First-principles data

[r²SCANh] MgNi₂O₄ (space group Imma, orthorhombic): volume = 9.8 Å³/atom
[r2SCAN] NiGa₂ (space group I4/mmm, tetragonal): volume = 14.5 Å³/atom
[r2SCAN] LiLuO₂ (space group I4₁/amd, tetragonal): volume = 11.9 Å³/atom
[r²SCANh] MgCd2ZnO4 (space group Imma): volume = 11.2 Å³/atom
[r2SCAN] Zr2NiSi4SbTe (space group P4/nmm): volume = 18.8 Å³/atom
[r2SCAN] Pr₂Te₃O₁₂ (space group P3̄m1, trigonal): volume = 16.7 Å³/atom
[PBEsol] Zr₃Ta₃C (space group Fd3̄m, cubic): volume = 17.8 Å³/atom
[PBE0] SrLa₂UO₇ (space group Cmcm, orthorhombic): volume = 16.4 Å³/atom
[r2SCAN] Hf2B3Bi (space group P-3m1): volume = 14.4 Å³/atom
[r2SCAN] NaSbO₃ (space group R3̄c, rhombohedral): volume = 11.4 Å³/atom [expt.: NaSbO3 (R-3): volume 12.92 Å³/atom (diffraction)]
[r2SCAN] K₂Sc₃Zr₆O₄N₈ (space group Cm, monoclinic): volume = 13.7 Å³/atom
[PBEsol] Ti₃V₂Si₃ (space group P6₃/mcm, hexagonal): volume = 14.0 Å³/atom
[r2SCAN] Tl₂Ga₄O₉ (space group P3c1, trigonal): volume = 10.9 Å³/atom
[r2SCAN] KZnP (space group P6₃/mmc, hexagonal): volume = 24.1 Å³/atom [expt.: volume 24.48 Å³/atom (diffraction)]
[r2SCAN] TaW₃ (space group Fm3̄m, cubic): volume = 16.3 Å³/atom
[r2SCAN] ScFe₆Sn₆ (space group P6/mmm, hexagonal): volume = 17.1 Å³/atom
[r2SCAN] Lu₂MgPd₂ (space group P4/mbm, tetragonal): volume = 21.0 Å³/atom
[r²SCAN+rVV10] BaSrMg₄N₄ (space group P3̄m1, trigonal): volume = 14.9 Å³/atom
[r2SCAN] Ti₂ON (space group R3̄m, rhombohedral): volume = 9.7 Å³/atom
[HSE06] CuCdGeO₄ (space group P2₁/c, monoclinic): volume = 12.6 Å³/atom
[r²SCAN+rVV10] NaCa₃GaAs₂Te₂ (space group P2₁/c, monoclinic): volume = 27.0 Å³/atom
[r2SCAN] Cr₄GeS₈ (space group I4̄m2, tetragonal): volume = 18.5 Å³/atom
[r2SCAN] K₈Sn₄(AsO₃)(AsO₄)₇ (space group P3, trigonal), non-spin-polarized: volume = 16.7 Å³/atom
[r²SCANh] LaSmO₂I₂ (space group P4mm, tetragonal): volume = 26.4 Å³/atom